Calculations on a (100) slab of Rh$_{3}$CuGa$_{4}$ (space group I4/mmm) (film thickness 6.0 Å) with PBEsol yield a mean nearest-neighbor separation of 2.549 Å, a film thickness (nucleus to nucleus) of 4.236 Å and a separation of the closest pair of atoms of 2.499 Å.
Calculations on a (010) slab of RbAg$_{2}$Cl$_{3}$ (space group Immm) (film thickness 8.2 Å) with SCAN+rVV10 (remark: doubtful: it includes the strain energy of another functional's geometry) yield an E$_{surf}$ of 0.28 J/m2.
With HSE06, we obtain for Pd-site Sn (11-fold site) in Pd$_{2}$Ge (space group P31m) (1 of 18 replaced) a substitution energy E$_{sub}$ of 1.83 eV.
With HSE06, we obtain for rhodium at the tin position (Rh_Sn) in stannite Cu2HgSnTe4 (1/4 substitution) a calculated maximum gap around the Fermi energy of 0.241 eV and a calculated occupied-unoccupied gap of 0.000 eV.
Calculations on a (110) slab of La$_{3}$AuS$_{6}$ (space group P$\bar{1}$) (film thickness 3.6 Å) with PBEsol yield an ionization potential (IP) of 5.27 eV.
With BLYP, we obtain for a (001) slab of CuTeSe (space group P2$_{1}$3) (film thickness 6.3 Å) an electronic density of states near the Fermi level (within about 0.2 eV) of 0.847 states/eV per atom.
Calculations on AuNiSb (space group F$\bar{4}$3m) with r2SCAN yield a volume per atom of 18.3 Å³ per atom.
Calculations on TiN (titanium mononitride) (space group P$\bar{6}$2m) with r2SCAN yield a unit cell dimension a of 5.100 Å, a unit-cell parameter c of 2.801 Å, a calculated density of 4.886 g cm⁻³, a mean nearest-neighbor separation of 2.036 Å and an average nearest-neighbor distance around Ti (CN = 3) of 2.070 Å. As measured, TiN (cubic, Fm-3m) has a density of 5.44 g/cm³ (theoretical (X-ray) density).
With MVS, we obtain for Ga-site Si in GaAl$_{3}$Sb$_{4}$ (space group P3m1) (1 of 4 replaced) a calculated maximum gap around the Fermi energy of 0.890 eV and a calculated occupied-unoccupied gap of 0.000 eV.
With HSE06, we obtain for Cd substituting for In in InAlP2 (space group I-42d) (1 in 8) a calculated maximum gap around the Fermi energy of 2.297 eV and a calculated occupied-unoccupied gap of 0.000 eV. As measured, Al0.5In0.5P (alloy, F-43m) has a smallest direct gap of 2.69 eV (film, 5 K).
Calculations on Sb-site Sn in Sc$_{2}$SbSe (space group Pnma) (1 of 8 replaced) with r2SCAN yield a unit cell dimension a of 6.845 Å, a b lattice parameter of 4.028 Å, a unit-cell parameter c of 13.61 Å, an avg. dopant–NN distance (7 neighbors) of 2.988 Å and a relative change in volume per atom of 0.193 %.
With vdW-DF3-opt2, we obtain for Au substituting for Ti in Ti2AlC MAX phase (space group P63/mmc) (1 in 16) (remark: doubtful: it includes the strain energy of another functional's geometry) a substitution energy E$_{sub}$ of 3.25 eV.
Calculations on the (001) surface of Mo2IrNiGe2 (space group P-4m2) (18.9 Å film) with r2SCAN+rVV10 yield a WF of 4.21 eV.
With PBEsol, we obtain for a neutral C vacancy in Sc$_{3}$C (space group R$\bar{3}$m) (36-atom simulation cell) an electronic density of states near the Fermi level (within about 0.4 eV) of 1.238 states/eV per atom.
Calculations on a (110) slab of Li$_{2}$CaGe (space group Fm$\bar{3}$m) (film thickness 11.6 Å) with PBEsol yield an electronic density of states near the Fermi level (within about 0.2 eV) of 0.254 states/eV per atom.
With HSE12, we obtain for SrCa$_{3}$Pd$_{4}$Ag$_{4}$ (space group Pmm2) a calculated electronic band gap of 0.00 eV.
With r2SCAN, we obtain for a neutral Au vacancy (next to 6 Ag, 4 Au and 2 Cu) in Au6Ag5Cu (space group Immm) (36-atom cell) an average outward relaxation of the first-neighbor shell around the defect of -0.049 Å and a maximum displacement of a host atom from its unrelaxed position of 0.226 Å.
With vdW-DF-cx, we obtain for a (010) slab of Rh$_{5}$Sn (space group C2/m) (film thickness 7.8 Å) (remark: doubtful: it includes the strain energy of another functional's geometry) an E$_{surf}$ of 2.45 J/m2.
With Stillinger-Weber (force field), we obtain for Cd6ZnHgS6Te2 (space group P1) a volume per atom of 26.3 Å³ per atom.
With WC, we obtain for Ca$_{3}$Tl$_{4}$Al$_{2}$ (space group C2/m) a formation energy from the elements of -0.32 eV/atom.
Calculations on a (10$\bar{1}$0) slab of PbSnSSe (space group R$\bar{3}$m) (film thickness 4.8 Å) with WC (remark: doubtful: a label or description may not fit the structure that was computed) yield a calculated electronic band gap of 0.69 eV.
With rVV10, we obtain for a nanosheet of Hf$_{2}$VS$_{4}$Se$_{2}$ (space group C2/m) (2-layer slab) a calculated electronic band gap of 0.00 eV.
With PBEsol, we obtain for Zr$_{2}$AlN (space group C2/m) a bulk modulus B$_{0}$ of 146 GPa.
With r2SCAN, we obtain for Ti-site Sn (site 2 of 4) in ZrTiN$_{2}$ (space group P4mm) (12.5% Sn substitution) an electronic density of states near the Fermi level (within about 0.4 eV) of 0.416 states/eV per atom.
With PBEsol, we obtain for the (100) surface of NbNi8 (space group I4/mmm) (11.2 Å film) an E$_{surf}$ of 2.80 J/m2.
With vdW-DF, we obtain for a neutral N vacancy (site 1 of 5) in Al2B4N5As (space group Cm) (24-atom cell, from the pure elements) (remark: doubtful: it includes the strain energy of another functional's geometry) a formation enthalpy of 3.88 eV.
With PBEsol, we obtain for a neutral Si vacancy (next to 9 Si, 1 Ti, 2 W and 2 Zr) in ZrTiW2Si8 (space group C222) (24-atom cell, from the pure elements) a formation enthalpy of 1.73 eV.
With HSE06, we obtain for a neutral Sb-on-P antisite (site 3 of 3) in GaAlPSb (space group Pm) (24 atoms per supercell, pure elements as reference) (remark: doubtful: it includes the strain energy of another functional's geometry) a formation enthalpy of 0.95 eV.
Calculations on Hf-site Ti in HfZrO$_{4}$ (HZO) (space group I4$_{1}$md) (1 of 4 replaced) with DD-RSH-CAM yield a calculated maximum gap around the Fermi energy of 6.722 eV and a calculated occupied-unoccupied gap of 6.722 eV.
With HSE06, we obtain for Cs$_{2}$Tl$_{3}$I$_{2}$Br$_{3}$ (space group C2/m) a calculated electronic band gap of 3.53 eV.
With PBEsol, we obtain for Bi substituting for Ta in LaTaO4 (space group Cmc21) (1 in 4) (remark: doubtful: two programs disagree under PBEsol) a substitution energy E$_{sub}$ of 7.89 eV.
With HSE06, we obtain for a (11$\bar{2}$0) slab of V$_{2}$SnO$_{6}$ (space group P$\bar{3}$1m) (film thickness 7.3 Å) (remark: doubtful: a missing or small moment may come from starting with too little spin, or none) a largest on-site spin moment of 0.000 μ_B.